First-principles data

According to r2SCAN+U+rVV10, Rb₃Hg₂NiCl₉ (space group P3̄m1, no. 164) has a calculated band gap E_g of 0.83 eV.
According to r2SCAN meta-GGA, La₂AgAu₄Ga₃ (space group P4̄m2, no. 115) has a calculated band gap E_g of 0.00 eV.
At the HSE06 hybrid DFT level, C₁₄H₁₁BrN₂O₄ (space group P1̄, no. 2) shows a calculated band gap E_g of 2.58 eV.
At the HSE06 hybrid DFT level, alpha-LiAlO2 (space group R-3m) shows a calculated band gap E_g of 8.42 eV.
At the HSE06 hybrid DFT level, BiMgO₃ (space group R3, no. 146) shows a calculated band gap E_g of 1.98 eV.
According to HSE06 hybrid DFT, LaNI (space group C2/m, no. 12) has a calculated band gap E_g of 1.26 eV.
According to HSE06 hybrid DFT, C₅H₈NO₄Tl (space group P2₁, no. 4) has a calculated band gap E_g of 4.68 eV.
At the HSE06 hybrid DFT level, Ra₃MnSn₂O₉ (space group P3̄m1, no. 164) shows a calculated band gap E_g of 1.80 eV.
According to HSE06 hybrid DFT, C8H4N2S2 (space group P21/c) has a calculated band gap E_g of 3.72 eV.
According to HSE06 hybrid DFT, NdCuS₂ (space group P2₁/c, no. 14) (remark: 4f levels left out) has a calculated band gap E_g of 2.06 eV.
According to HSE06 hybrid DFT, Ba₂CuAgSb₂ (space group P6̄m2, no. 187) has a calculated band gap E_g of 0.43 eV.
According to HSE06 hybrid DFT, La₁₀MgTi₇O₃₀ (space group P3, no. 143) has a calculated band gap E_g of 3.80 eV.
At the HSE06 hybrid DFT level, Ba₂MgGa₂As₄ (space group C2/m, no. 12) shows a calculated band gap E_g of 0.46 eV.
At the HSE06 hybrid DFT level, LuTeCl (space group Pmmn, no. 59) shows a calculated band gap E_g of 1.79 eV.
At the HSE06 hybrid DFT level, MgV₂O₂F₆ (space group P1, no. 1) shows a calculated band gap E_g of 3.13 eV.
According to HSE06 hybrid DFT, BaFe₂S₃ (space group Pm, no. 6) has a calculated band gap E_g of 2.11 eV. In experiments on BaFe2S3 (Cmcm), the band gap is 0.16 eV (Arrhenius fit of resistivity).
According to HSE06 hybrid DFT, Sr₁₆Mn₈O₂₉ (space group P1, no. 1) has a calculated band gap E_g of 2.66 eV.
At the GW (G₀W₀@HSE06) level, silicon monoselenide (space group Imma, no. 74) shows a calculated band gap E_g of 1.45 eV.
At the HSE06 hybrid DFT level, ordered Sr₀.₂₅Ca₀.₇₅VO₃ (space group Pm, no. 6) shows a calculated band gap E_g of 1.68 eV.
According to HSE06 hybrid DFT, C₁₂H₉NO₄S₂ (space group P1̄, no. 2) has a calculated band gap E_g of 4.56 eV.
According to HSE06 hybrid DFT, Ca₃Cr₂O₇ (space group Cmc2₁, no. 36) has a calculated band gap E_g of 2.41 eV.
At the HSE06 hybrid DFT level, C₈H₆Cl₂CuN₂ (space group C2/m, no. 12) shows a calculated band gap E_g of 2.79 eV.
According to HSE06 hybrid DFT, yttrium chromate(VI) (space group Fddd, no. 70) has a calculated band gap E_g of 3.35 eV.
At the HSE06 hybrid DFT level, CuRh(SO₄)₂ (space group C2/m, no. 12) shows a calculated band gap E_g of 0.00 eV.